## Cs2ThO3 (C2/m)
r2SCAN results
volume: 22.4 Å^3/atom

## trigonal PbAsTe (No. 164)
vdW-DF3-opt2 results
volume: 30.2 Å^3/atom

## tetragonal CsAuI3 (No. 139)
r2SCAN results
volume: 42.8 Å^3/atom
experiment: volume = 41.49 Å³/atom (297 K, diffraction)

## RbKCoH5 (Pmmm)
r2SCAN results
volume: 15.1 Å^3/atom

## orthorhombic BaAuGe (No. 42)
r2SCAN results
volume: 28.2 Å^3/atom

## CsAsO2 (Pc)
r²SCAN+rVV10 results
volume: 21.9 Å^3/atom

## KSr3Mg4Rh2 (Pm)
r2SCAN results
volume: 33.1 Å^3/atom

## tetragonal SmOAt (No. 129)
r²SCAN+rVV10 results
volume: 25.9 Å^3/atom

## monoclinic CsSeO2F (No. 11)
r²SCAN+rVV10 results
volume: 21.8 Å^3/atom

## monoclinic YPS (No. 11)
r²SCAN+rVV10 results
volume: 19.5 Å^3/atom

## hexagonal LiRaF3 (No. 194)
r²SCAN+rVV10 results
volume: 13.3 Å^3/atom

## hexagonal LiMgSb (No. 186)
r2SCAN results
volume: 24.4 Å^3/atom